First-principles data

With PET-OMat-S+D3(BJ) (machine-learned potential), we obtain for rhombohedral P (R-3m, #166) (under an applied pressure of 2 GPa) an atomic volume of 19.9 Å³ per atom. Experimentally, P (Cmce) at ambient pressure has a volume of 19.03 Å³/atom (293 K, diffraction). With PET-OMat-S (machine-learned potential), we obtain for Zn2Ga2Sn2Sb5As (C2) an atomic volume of 30.9 Å³ per atom. With HSE, we obtain for orthorhombic SnBaO₃ (Cmcm, #63) an atomic volume of 14.6 Å³ per atom. When SnBaO3 (Pm-3m) is measured, the volume is 13.87 Å³/atom (diffraction). With SevenNet-0 (machine-learned potential), we obtain for rhombohedral SnBi₂ZnO₆ (R3, #146) an atomic volume of 14.0 Å³ per atom.